Calculated properties

MoLi3S3F3 (space group R3, No. 146) was studied in DFT-PBEsol, where its hole effective mass (harmonic mean over directions) equals 0.307 m_e. Within DFT-PBEsol, Cu2ScYO2Se2 (space group P4mm, No. 99) is found to have an incompressibility of 96 GPa. Within HISS, CrMnAl (space group I4mm) is found to have a DOS near E_F (about ±0.2 eV) of 0.406 states/eV per atom, a Fermi velocity averaged over the Fermi surface of 4.018 10⁵ m/s, a polycrystalline shear modulus in the Voigt-Reuss-Hill approximation of 153.1 GPa, a VRH-averaged elastic modulus E of 369.6 GPa, an elastic stiffness coefficient c11 of 429.4 GPa and an elastic stiffness coefficient c12 of 81.47 GPa. YCsS2O8 (space group P-3m1, No. 164) was studied in DFT (LDA), where its cell volume per atom equals 17.1 A^3/atom. Within HSE06+BSE, perovskite InBiO3 (space group Pna21, No. 33) ((010) plane strained biaxially by +0.5%) is found to have a n(589 nm) with excitonic effects of 2.562. Within PET-OMat-S (machine-learned potential), Zn4SrBa (space group Immm, No. 71) is found to have a polycrystalline shear modulus in the Voigt-Reuss-Hill approximation of 12.30 GPa, a VRH-averaged elastic modulus E of 32.46 GPa, a Poisson's ratio from the Hill-averaged bulk and shear moduli of 0.319, a longitudinal sound velocity v_l (polycrystalline) of 3.080 km/s, a S-wave velocity of the polycrystalline material of 1.586 km/s and a θ_D^el of 175.1 K. HfLi2Sr2Se5 (space group C2/m, No. 12) ((001) plane strained biaxially by -1.5%) was studied in BEEF-vdW, where its calculated min. direct gap equals 1.083 eV. Within HSE03, AgCsAsCl6 (space group C2, No. 5) (under uniaxial strain of +1% in the [001] direction) is found to have a calculated band gap of 0.00 eV. Ga7N3Sb2As2 (space group P1) was studied in DFT-PBEsol, where its formation energy per atom equals -0.12 eV per atom. Fe3GeAl2 (space group P4/mmm, No. 123) was studied in DFT-PBEsol, where its DOS near E_F (about ±0.2 eV) equals 0.912 states/eV per atom, its electron spin polarization in an energy window around E_F equals -43.95 %, its polycrystalline shear modulus in the Voigt-Reuss-Hill approximation equals 115.8 GPa, its VRH-averaged elastic modulus E equals 291.6 GPa, its elastic stiffness coefficient c11 equals 321.3 GPa and its elastic stiffness coefficient c12 equals 146.1 GPa. Hg2SiSeS3 (space group P1, No. 1) was studied in DFT-PBEsol, where its formation energy per atom equals -0.39 eV per atom. Within r²SCAN+SOC, Al2IrRu3Ti2 (space group I-4m2, No. 119) is found to have a cell volume per atom of 13.9 A^3/atom. Ti3Ir2NiSi3 (space group P-62m) was studied in DFT (LDA), where its DOS near E_F (about ±0.2 eV) equals 0.887 states/eV per atom. GaPtNb (space group F-43m, No. 216) (under uniaxial strain of +2% in the [001] direction) was studied in DFT-r2SCAN, where its calculated min. direct gap equals 0.611 eV. Y5B (space group R-3m) was studied in HSEsol (remark: doubtful: the average over energy may be far from the value at the Fermi level itself, and can even change the other way), where its DOS near E_F (about ±0.2 eV) equals 1.018 states/eV per atom. Within DFT-PBEsol, Be5STe4 (space group Imm2, No. 44) is found to have a hole effective mass (harmonic mean over directions) of 0.343 m_e, a polycrystalline shear modulus in the Voigt-Reuss-Hill approximation of 44.24 GPa, a VRH-averaged elastic modulus E of 108.2 GPa, a Poisson's ratio from the Hill-averaged bulk and shear moduli of 0.223 and a longitudinal sound velocity v_l (polycrystalline) of 5.077 km/s. InAl2P3 (space group P6322, No. 182) was studied in WC, where its calculated band gap equals 0.00 eV. Within DFT-HSE06, Ag2KPS4 (space group I-42m, No. 121) is found to have a calculated band gap of 2.44 eV. Experimentally, it has an optical gap of 2.92 eV (at an unstated temperature, from a Tauc plot). Within r²SCAN+rVV10, InRbO2 (space group R-3m, No. 166) (under uniaxial strain of +1.5% in the [0001] direction) is found to have a cell volume per atom of 15.6 A^3/atom. sphalerite ZnSe was studied in DFT-PBEsol, where its cell volume per atom equals 22.3 A^3/atom. When ZnSe (F-43m) is measured, the volume is 22.76 Å³/atom (diffraction). Within BEEF-vdW, TiSnTaS6 (space group P3m1) (remark: doubtful: it relaxed to a cell whose proportions differ from the given one's by over 8%) is found to have a cell volume per atom of 22.5 A^3/atom. Within DFT-r2SCAN, PtRuZrSc (space group F-43m, No. 216) is found to have a lowest optical-branch frequency at the BZ center (negative for an imaginary mode) of 108.4 cm-1. Within DFT-r2SCAN, SrAg2Au (space group R3m) is found to have a cell volume per atom of 24.6 A^3/atom. AgNiHf (space group I4mm, No. 107) was studied in DFT-PBEsol, where its formation energy per atom equals -0.26 eV per atom.